Computed values

We ran HSE06 on Rb2GeF4 (Cmcm, orthorhombic) and found that its calculated least direct gap is 3.91 eV and its calculated band gap with spin-orbit coupling is 3.78 eV.
When CaMn4O8 (P-1, triclinic) is calculated with HSE06, the calculated least direct gap is 2.46 eV.
When PdF4 (Cmce, orthorhombic) is calculated with HSE06, the calculated least direct gap is 1.00 eV, the calculated band gap with spin-orbit coupling is 1.06 eV and the calculated least direct gap with spin-orbit coupling is 1.06 eV.
We ran HSE06 on Zr2I3Cl3 (P-62m, hexagonal) and found that its calculated least direct gap is 0.92 eV, its calculated band gap with spin-orbit coupling is 0.87 eV and its calculated least direct gap with spin-orbit coupling is 0.92 eV.
When Ba4Ag2Mn2O2(AsO3)(AsO4)3 (P1, triclinic) is calculated with HSE06, the calculated least direct gap is 2.77 eV.
When Na2AgPaBr8 (P2/m, monoclinic) is calculated with r2SCAN+rVV10, the calculated least direct gap is 0.83 eV and the calculated band gap with spin-orbit coupling is 0.67 eV.
When La2CuSbS5 (Ima2, orthorhombic) is calculated with HSE06, the calculated least direct gap is 2.50 eV, the calculated band gap with spin-orbit coupling is 2.34 eV and the calculated least direct gap with spin-orbit coupling is 2.42 eV. Experiment gives it a band gap of 2.06 eV.
When RbHfSe2F (P21/m, monoclinic) is calculated with HSE06, the calculated least direct gap is 2.15 eV, the calculated band gap with spin-orbit coupling is 2.06 eV and the calculated least direct gap with spin-orbit coupling is 2.06 eV.
When RbOH·H2O (P21/c) is calculated with HSE06, the calculated least direct gap is 6.08 eV and the calculated band gap with spin-orbit coupling is 6.05 eV.
We ran HSE06 on NaTlRuCl6 (C2, monoclinic) and found that its calculated least direct gap is 1.64 eV.
When LiLaSe2 (R-3m, rhombohedral) is calculated with r2SCAN+rVV10, the calculated least direct gap is 2.78 eV.
When AgBiO2 (C2/m, monoclinic) is calculated with HSE06, the calculated least direct gap is 3.25 eV, the calculated band gap with spin-orbit coupling is 2.35 eV and the calculated least direct gap with spin-orbit coupling is 3.11 eV.